Crystal & Space group & Case & Theory & Result & lab value \\
\hline
molybdenum trisulfide & Pbcn & - & DFT-PBEsol & computed band gap 0.91 eV & - \\
SnGe₃Si₁₀ & R3m & (0001) biaxial strain, ε∥ = +2%, ε⊥ = 0 & DFT (r2SCAN) & E_strain 10.80 meV atom⁻¹; average in-plane normal stress (+ tensile, − compressive) 3.932 GPa & - \\
TiMnCo₆ & P4/mmm & - & DFT-PBEsol & E_form -0.14 eV per atom & - \\
Nb₄N₅ & I4/m & - & DFT (r2SCAN) & V/N 11.3 Å3/atom & volume 11.28 Å³/atom (diffraction) \\